DFT results

PbSrAsBr [Pmm2], in the SrPbAsI lattice by GLLB-SC => computed minimum direct band gap 1.936 eV
GaAsP₂Se₆ [P2₁] by r2SCAN => computed minimum direct band gap 0.581 eV
ZnPbTe₂ [I4/mcm] by PBE (remark: doubtful: the gap is so narrow that the bands may be crossed or inverted) => computed minimum direct band gap 0.092 eV
LaCuOSe [P4/nmm], on the lattice of LaCuOS by PBE => computed minimum direct band gap 1.374 eV [measured: unstrained LaCuOSe (P4/nmm): band gap = 2.8 eV (direct)]
cubic TiPbO₃ by PBE0 => computed minimum direct band gap 3.424 eV
RuTiO₃ [R3c] by revTPSS => computed minimum direct band gap 0.529 eV
Zn₂Mg₂S₃Se [P3m1] by r2SCAN => computed minimum direct band gap 2.573 eV
rock-salt BaS [Fm-3m], +2% uniaxial strain along [110], other dimensions held by B3LYP => computed minimum direct band gap 3.782 eV [measured: unstrained BaS (NaCl type, Fm-3m): smallest direct gap = 3.94 eV (single crystal, 2 K, direct gap at X point)]
MoW₃S₈ [P6̄m2], applied [11̄00]–[0001] shear of +1.5% by PBEsol => computed minimum direct band gap 1.528 eV [measured: Mo0.25W0.75S2 (alloy, P63/mmc): band gap = 2.27 eV (1 layer, 300 K, scanning tunnelling spectroscopy)]
Ge₂SSe [Pmn2₁], -0.8% isotropic strain within the (010) plane by LDA => computed minimum direct band gap 0.899 eV [measured: unstrained Ge2SSe (alloy, Pnma): smallest direct gap = 1.38 eV (polarised absorption and photoreflectance)]
Ge₃SiO₈ [R3̄], +1.2% isotropic strain within the (0001) plane by rev-vdW-DF2 => computed minimum direct band gap 1.361 eV
K2NaAlF6 [Fm-3m], +2% biaxial strain in the (110) plane by r2SCAN => computed minimum direct band gap 7.901 eV
CrK₃F₇ [P4/mbm], AFM stacking of FM (100) layers by HSE06 => computed minimum direct band gap 2.248 eV, largest local spin magnetic moment μ_spin 1.972 Bohr magnetons
ScGe₂SbSe₅ [P3m1], -0.75% isotropic strain within the (0001) plane by r2SCANh => computed minimum direct band gap 1.187 eV
α-GeS by GW (G0W0@PBE) => computed minimum direct band gap 1.536 eV [measured: smallest direct gap = 1.6 eV (single crystal, room-temperature absorption)]
Sn₄S₅Se₃ [Cm], -3% isotropic strain within the (100) plane by PBEsol (remark: doubtful: the gap is so narrow that the bands may be crossed or inverted) => computed minimum direct band gap 0.091 eV [measured: unstrained SnS1.25Se0.75 (alloy, P-3m1): optical gap = 1.71 eV (300 K, piezoreflectance)]
ZnCdSSe [Pmm2] by PBEsol => computed minimum direct band gap 0.899 eV [measured: Cd0.5Zn0.5S0.5Se0.5 (wurtzite, P63mc): band gap = 2.43 eV (film, 300 K, optical transmission)]
Al₄RuOs [C2/m] by PBE (remark: doubtful: the gap is so narrow that the bands may be crossed or inverted) => computed minimum direct band gap 0.463 eV
AlIn₃Sb₂P₂ [Amm2], in the In₃AlAs₂P₂ lattice by PBE => computed minimum direct band gap 0.274 eV
ZnSnSi₂O₆ [C2/c], +2.25% isotropic strain within the (100) plane by HSE06@PBE => computed minimum direct band gap 4.299 eV
Mg5ZnS6 [C2/m] by PBEsol+D3 => computed minimum direct band gap 2.124 eV
Ge3Si5 [P3m1], -3% biaxial strain in the (0001) plane by GW (G0W0@PBE) => computed minimum direct band gap 1.429 eV
SnSi5C6 [R3], -1.6% biaxial strain in the (0001) plane by HSE06@PBE => computed minimum direct band gap 3.330 eV
Mo₂WS₆, free-standing 2D crystal, +1.2% in-plane biaxial strain by GFN1-xTB (tight binding) => computed minimum direct band gap 1.193 eV
SnTi₂Sr₃O₉ [P3̄m1] by revPBE => computed minimum direct band gap 2.646 eV
TiNa₂Cl₆ [Fm3̄m] by HSE06 => computed minimum direct band gap 3.319 eV
wurtzite SiC, -1.5% isotropic strain within the (0001) plane by GW (G0W0@LDA) => computed minimum direct band gap 5.230 eV [measured: unstrained SiC (3C, F-43m): smallest direct gap = 6.0 eV (298 K)]
ZrMnO₃ [R3̄], in the MnTiO₃ lattice by PBE => computed minimum direct band gap 1.484 eV
Ta₂O₅ [Cmmm] by PBE0@PBE => computed minimum direct band gap 5.205 eV [measured: Ta2O5 (Amm2): band gap = 4.0 eV (powder, diffuse reflectance)]
AlIn₂P₂As [Imm2] by PBE0@PBE => computed minimum direct band gap 2.362 eV
ZrHfC₂O₈ [I4̄m2], at 6 GPa by r2SCAN+rVV10 => computed minimum direct band gap 5.347 eV
K₂TeOF₄ [Cmcm], at 1.5 GPa by HSE06@PBE => computed minimum direct band gap 6.586 eV